SiCl4 (space group I-43m) (at 0.5 GPa) was studied in rev-vdW-DF2, where its average volume per atom equals 30 Å3/atom.
Ca2C3 (space group Pnnm) was studied in HSE, where its average volume per atom equals 17 Å3/atom.
Within MACE-MPA-0 (machine-learned potential), Ga2CuIr2CrZr2 (space group P-4m2) is found to have an average volume per atom of 16 Å3/atom.
Within PET-OMAD-S (machine-learned potential), ordered Sr0.5Ca0.5S2 (space group P4/nbm) is found to have an average volume per atom of 22 Å3/atom.
Within vdW-DF3-opt2, Bi3O4I (space group P4/mmm) is found to have an average volume per atom of 19 Å3/atom.
Ga7P2Bi2Sb3 (space group R3m) was studied in r²SCAN, where its average volume per atom equals 27 Å3/atom.
Within GGA-PBEsol, HfCdF6 (space group P4/mmm) (-1.5% equibiaxial strain in (001)) is found to have an average volume per atom of 19 Å3/atom.
Within LDA, C4H4Br2HgN2 (space group C2/c) is found to have an average volume per atom of 13 Å3/atom. Experiment gives C4H4Br2HgN2 (C2/c) a volume of 14.99 Å³/atom (293 K, diffraction).
Al5Ga3N7Sb (space group P3m1) was studied in GGA-PBEsol, where its average volume per atom equals 13 Å3/atom.
Within MS-B86bl, AgZnTaO4 (space group I-4) is found to have an average volume per atom of 17 Å3/atom.
PbSi7C3Ge5 (space group R3m) (at 8 GPa) was studied in r²SCAN, where its average volume per atom equals 17 Å3/atom.
Within PET-OMAD-S (machine-learned potential), In2GaBAs4 (space group I-42m) is found to have an average volume per atom of 23 Å3/atom.
CuPd2Zr3 (space group Cmmm) was studied in SevenNet-l3i5 (machine-learned potential) (remark: doubtful: it relaxed to a cell whose proportions differ from the given one's by over 8%), where its average volume per atom equals 18 Å3/atom.
Fe4Ni3 (space group I4/mmm) was studied in GGA-PBEsol, where its average volume per atom equals 11 Å3/atom.
ordered CdSe0.8Te0.2 (space group R3m) (+1% equibiaxial strain in (11-20)) was studied in GGA-PBEsol, where its average volume per atom equals 30 Å3/atom.
Within GGA-PBEsol, Zn5NiTi2 (space group I4/mmm) (+0.5% equibiaxial strain in (110)) is found to have an average volume per atom of 14 Å3/atom.
Within r²SCAN, Ti2Rh (space group I4/mmm) (at 10 GPa) is found to have an average volume per atom of 14 Å3/atom.
Zn3SeTe2 (space group C222) (-1.5% equibiaxial strain in (001)) was studied in Stillinger-Weber (force field) (remark: doubtful: it relaxed to a cell whose proportions differ from the given one's by over 8%), where its average volume per atom equals 25 Å3/atom.
Within GGA-PBEsol, HgSb2SeSCl2 (space group Cm) (-1% biaxial strain in the (100) plane) is found to have an average volume per atom of 26 Å3/atom.
Cs2Ag2ZrSe4 (space group C222) was studied in GAM, where its average volume per atom equals 36 Å3/atom.
FeK2Se2 (space group Ibam) was studied in HISS (remark: doubtful: it relaxed to a cell whose proportions differ from the given one's by over 8%), where its average volume per atom equals 30 Å3/atom.
Within Stillinger-Weber (force field), Cd2Hg5S7 (space group R3m) is found to have an average volume per atom of 25 Å3/atom.
GaPb2O3Br (space group P4/nmm) (at 9 GPa) was studied in GGA-PBEsol, where its average volume per atom equals 15 Å3/atom.
NbZrAl4O10 (space group Amm2) was studied in r²SCAN, where its average volume per atom equals 11 Å3/atom.